Computed values

According to PBEsol, face-centered cubic Pd has a density of states within about 0.2 eV of the Fermi energy of 2.116 states/eV per atom, a mean carrier speed at the Fermi energy of 2.982 10⁵ m/s, a Voigt–Reuss–Hill shear modulus of 53.82 GPa, a modulus of elasticity (Hill average) of 148.5 GPa, a c11 of 246.8 GPa and a c12 of 184.0 GPa. Experimentally, Pd (Fm-3m) has a shear modulus of 46 GPa, a Young's modulus of 113 GPa (291 K), a C11 of 227 GPa (cubic, single crystal, 298 K, adiabatic) and a C12 of 176.04 GPa (single crystal, 300 K). According to PBEsol, TiCo2Mn (Fm-3m) has a density of states within about 0.2 eV of the Fermi energy of 0.485 states/eV per atom, a mean carrier speed at the Fermi energy of 2.854 10⁵ m/s, a near-EF spin polarization of 49.92 % and a largest local spin magnetic moment μ_spin of 2.995 Bohr magnetons. According to rev-vdW-DF2, NbPtS2Se2 (C2/m) (in the unit cell of TiPtS2Se2) has a density of states within about 0.2 eV of the Fermi energy of 0.596 states/eV per atom. According to SCAN, HfZrTi2N4 (Pmmm) (+1.6% biaxial strain in the (010) plane) has a density of states within about 0.2 eV of the Fermi energy of 0.416 states/eV per atom. According to MS2, Rb2AuSbI6 (P4/mmm) (remark: doubtful) has a density of states within about 0.2 eV of the Fermi energy of 0.195 states/eV per atom. At the PBEsol level, PrNi2Si3 (P6/mmm) shows a density of states within about 0.2 eV of the Fermi energy of 1.494 states/eV per atom, a near-EF spin polarization of 66.57 % and a largest local spin magnetic moment μ_spin of 1.821 Bohr magnetons. At the revPBE level, CeO (Fm-3m) (remark: doubtful) shows a density of states within about 0.2 eV of the Fermi energy of 3.096 states/eV per atom. According to PBEsol, HfW2N3 (P-3m1) has a density of states within about 0.2 eV of the Fermi energy of 0.388 states/eV per atom. According to LDA, Ru6GeAs (R-3m) has a density of states within about 0.2 eV of the Fermi energy of 1.124 states/eV per atom. At the PBE level, LiGe3O4 (Cmmm) (at 20 gigapascals) shows a density of states within about 0.2 eV of the Fermi energy of 0.191 states/eV per atom. At the r²SCAN level, Co2NiCu2 (P3m1) (uniaxially strained by +1.5% along [0001]) shows a density of states within about 0.2 eV of the Fermi energy of 0.698 states/eV per atom, a near-EF spin polarization of -60.17 % and a largest local spin magnetic moment μ_spin of 1.909 Bohr magnetons. According to PBEsol, MgNiZn (Imma) (uniaxially strained by -1.5% along [100]) has a density of states within about 0.2 eV of the Fermi energy of 0.429 states/eV per atom, a strain energy per atom of 1.537 meV per atom and a stress along the uniaxial loading direction (positive for tension) of -2.327 GPa. At the PBEsol level, BaAl2SnO6 (P4/mmm) (at 4 gigapascals) (remark: doubtful) shows a density of states within about 0.2 eV of the Fermi energy of 0.154 states/eV per atom. According to PBEsol, fcc Co has a density of states within about 0.2 eV of the Fermi energy of 1.118 states/eV per atom, a mean carrier speed at the Fermi energy of 3.897 10⁵ m/s, a near-EF spin polarization of -72.98 % and a largest local spin magnetic moment μ_spin of 1.638 Bohr magnetons. Measurements on Co (cubic close-packed (fcc), nanocrystalline, Fm-3m) find an ordered moment of 1.8 μB (film, 21.6 nm, for Co, 300 K, SQUID magnetometry). At the PBEsol level, Pb2ZrTaO6 (P4/mmm) shows a density of states within about 0.2 eV of the Fermi energy of 0.436 states/eV per atom. At the PBEsol level, Zr5CN4 (R-3m) (biaxially strained by +0.8% in the (10-10) plane) shows a density of states within about 0.2 eV of the Fermi energy of 0.329 states/eV per atom, a strain energy per atom of 2.233 meV per atom and an average of the two in-plane principal stresses (tension taken as positive) of 3.781 GPa.